DFT results

Calculations on orthorhombic niobium pentoxide (Pmmn) with HSE06@PBE yield a calculated smallest valence-to-conduction band gap at the same k-point of 4.961 eV. When Nb2O5 (orthorhombic T-phase, Pbam) is measured, the band gap is 3.42 eV (powder, UV-vis spectroscopy).
Calculations on trigonal Pb3S2Se (P-3m1) (-1% biaxial strain in the (0001) plane) with HSE06 yield a calculated smallest valence-to-conduction band gap at the same k-point of 0.705 eV.